orthorhombic SrLa3Mg4 (Cmmm) was studied in PET-OMat-S (machine-learned potential), where its volume equals 32.4 Å³ per atom.
rhombohedral Ag3Cu2NiSn2 (R3m) (pressure: 4 GPa) was studied in PET-OMat-S (machine-learned potential), where its volume equals 16.1 Å³ per atom.
trigonal AcFeO6Br (P312) was studied in GGA-PBEsol (remark: doubtful), where its volume equals 13.3 Å³ per atom.
rhombohedral Sn3Si4C2Ge5 (R3m) was studied in LDA, where its volume equals 20.6 Å³ per atom.
Within r²SCAN, Pt2AlSi (P21/m) is found to have a volume of 15.3 Å³ per atom.
Measurements on ScP (Fm-3m) find a volume of 18.74 Å³/atom (diffraction). B2 ScP was studied in mBEEF, where its volume equals 17.6 Å³ per atom.
Within PET-MAD-S 1.6 (machine-learned potential), orthorhombic CaYAg2Ga4 (Amm2) is found to have a volume of 19.5 Å³ per atom.
monoclinic CsY5S8 (C2/m) (-3.6% equibiaxial strain in (001)) was studied in r²SCAN, where its volume equals 26.2 Å³ per atom.
Within r²SCAN, monoclinic ordered Ge0.125Si0.875 (Cm) is found to have a volume of 20.4 Å³ per atom.
rhombohedral In2B2Al3As7 (R3m) was studied in GGA-PBEsol, where its volume equals 21.7 Å³ per atom.
In experiments on Rb2PdBr6 (Fm-3m), the volume is 27.94 Å³/atom (diffraction). vacancy-ordered double perovskite Rb2PdBr6 (Fm-3m) was studied in rev-vdW-DF2, where its volume equals 30.8 Å³ per atom.
When C6H10Cl4N4Pt (P-1) is measured, the volume is 12.77 Å³/atom (293 K, diffraction). C6H10Cl4N4Pt (P-1) was studied in rVV10, where its volume equals 12.4 Å³ per atom.
In experiments on C4H12F4O2S2Sn2 (P-1) at ambient pressure, the volume is 11.90 Å³/atom (100 K, diffraction). triclinic C4H12F4O2S2Sn2 (P-1) (pressure: 4.5 GPa) was studied in rVV10, where its volume equals 9.6 Å³ per atom.
Measurements on unstrained C6H6N4O2 (P-1) find a volume of 9.31 Å³/atom (153 K, diffraction). Within rVV10, C6H6N4O2 (P-1) (+2% biaxial strain in the (100) plane) is found to have a volume of 9.3 Å³ per atom.
cubic Sc4As3N (Pm-3m) was studied in MS-B86bl, where its volume equals 18.8 Å³ per atom.
tetragonal La2PtAuGa4Al8 (I4/mmm) was studied in PET-OMat-S (machine-learned potential), where its volume equals 19.6 Å³ per atom.
Within HSE06+D3, rhombohedral ordered In0.75Ga0.25Se (R3m) is found to have a volume of 28.7 Å³ per atom.
Within r²SCAN, trigonal LiCaLuF6 (P3) ([1-100] axis strained uniaxially by +1.6%) is found to have a volume of 11.2 Å³ per atom.
Experiment gives C10H9ClN2O (P-1) a volume of 10.47 Å³/atom (294 K, diffraction). Within HSE06+D3, triclinic C10H9ClN2O (P-1) is found to have a volume of 10.0 Å³ per atom.
Experimentally, unstrained InNbO4 (P2/c) has a volume of 11.96 Å³/atom (diffraction). monoclinic InNbO4 (P2/c) ([010] axis strained uniaxially by +1%) was studied in r²SCAN, where its volume equals 12.2 Å³ per atom.
Experimentally, Li3TaO4 (C2/c) at ambient pressure has a volume of 9.43 Å³/atom (293 K, diffraction). Within r²SCAN, beta-Li3TaO4 (pressure: 10 GPa) is found to have a volume of 8.6 Å³ per atom.
Within optB88-vdW, Sn3Ge7C2 (Cm) is found to have a volume of 22.0 Å³ per atom.
As measured, unstrained WSi2 (I4/mmm) has a volume of 13.48 Å³/atom (diffraction). hexagonal WSi2 ([0001] axis strained uniaxially by +2%) was studied in vdW-DF3-opt1, where its volume equals 13.7 Å³ per atom.
As measured, C3H2F6O4S2 (P21) at ambient pressure has a volume of 13.13 Å³/atom (294 K, diffraction). Within HSE06+D3, monoclinic C3H2F6O4S2 (P21) (pressure: 2 GPa) is found to have a volume of 11.2 Å³ per atom.
hexagonal Mg4Nb2S9 (P63/m) was studied in TM, where its volume equals 20.2 Å³ per atom.
Within GGA-PBEsol, monoclinic SiGe5O12 (Cm) (pressure: 1.5 GPa) is found to have a volume of 13.8 Å³ per atom.
In the lab, unstrained TiRh (P4/mmm) shows a volume of 14.95 Å³/atom (diffraction). Within GGA-PBEsol, tetragonal TiRh (P4/mmm) ([001] axis strained uniaxially by +1.5%) is found to have a volume of 14.5 Å³ per atom.
In the lab, LuVO4 (I41/amd) shows a volume of 12.80 Å³/atom (298 K, diffraction). zircon-type LuVO4 (I41/amd) was studied in SevenNet-0 (machine-learned potential), where its volume equals 13.1 Å³ per atom.
Within r²SCAN+D3(BJ), triclinic Sn4SeS5Te2 (P1) is found to have a volume of 26.0 Å³ per atom.
Within GGA-PBEsol, monoclinic Mg3Sc2Co2 (C2/m) is found to have a volume of 18.1 Å³ per atom.
In4BiAs2Sb (C222) (P-4m2 order) was studied in r²SCAN, where its volume equals 32.6 Å³ per atom.
orthorhombic PbGe3Se2Te2 (Fmm2) was studied in HISS, where its volume equals 28.3 Å³ per atom.